Computed values

crystal; space group; system; theory; remark; electron affinity [eV]; expt.
silicon carbide; #187; ultrathin sheet, thickness 1 layer; rev-vdW-DF2; -; 2.66; SiC (4H, P63mc): electron affinity = 3.8 eV (approximate value)
BaHfN2; #160; (11-20) surface, t_film = 3.6 Å; optB88-vdW; -; 1.64; -
In2AlP3; #164; (10-10) surface, t_film = 6.6 Å; GGA-PBE; -; 4.08; -
zirconium titanate; #31; (100) surface, t_film = 7.8 Å; PBE+U; -; 2.95; -
zinc-blende SiGe; #216; (110) surface, H-terminated 7.8 Å slab; GGA-PBE; -; 3.34; -
barium telluride; -; (110) surface slab, ≈10 Å thick, Ba → Cd substitution at the outermost Ba sites; WC; -; 5.28; -
Sb2Ge3O9; #176; ultrathin sheet, thickness 1 layer; PBEsol+D3(BJ); -; 2.22; -
Sn3Se5S; #146; ultrathin sheet, 2-layer; revPBE+D3(BJ); doubtful; 5.19; -
zinc-blende ZnS; #216; (110) surface, t_film = 7.7 Å; HSE06@PBE; -; 3.41; electron affinity = 3.8 eV ((110) face, photoemission ionisation energy minus band gap)
GaAlN2; #8; (010) surface, t_film = 7.9 Å; PBE+D3(BJ); -; 3.63; -
RbO; #71; (100) surface, t_film = 4.2 Å; GGA-PBEsol; -; 0.89; -
rutile (titanium dioxide); -; (100) surface, t_film = 13.9 Å; GGA-PBE; -; 5.39; TiO2 (rutile, P42/mnm): electron affinity = 4 eV (single crystal, vacuum-reduced n-type, derived using Au work function 4.9 eV, Au Schottky barrier height)
Sn2Ge2S3Te; #6; ultrathin sheet, 2-layer; HSE06@PBE; doubtful; 4.14; -
GeCrTe3; R-3; sheet, 2 layers; DFT-LDA; -; 4.85; -
chalcopyrite silver indium telluride; -; (110) surface, t_film = 9.3 Å; r²SCAN; -; 4.12; -
bismuth phosphate; #63; (001) surface, t_film = 14.4 Å; SCAN; -; 3.36; -
In2Al3Sb5; #160; (11-20) surface, t_film = 8.9 Å; GGA-PBEsol; -; 4.07; -
BAs; -; sheet; GGA-PBEsol; -; 4.25; -
WSiO4; #109; (110) surface, t_film = 8.7 Å; RPBE; -; 4.25; -
vacancy-ordered double perovskite rubidium hexachlorotellurate; #225; (111) surface, t_film = 18.3 Å; HSE06@PBE; -; 3.25; -
cristobalite-type germania; #92; (001) surface, t_film = 12.6 Å; r²SCAN; -; 5.65; -
In2SeS; R3m; sheet, 2 layers; HSE06@PBE; doubtful; 4.66; -
CdBe4S3Se2; #160; (11-20) surface, t_film = 3.6 Å; r²SCAN; -; 3.08; -
wurtzite magnesium telluride; -; (10-10) surface, t_film = 4.0 Å; GGA-PBE; -; 2.60; -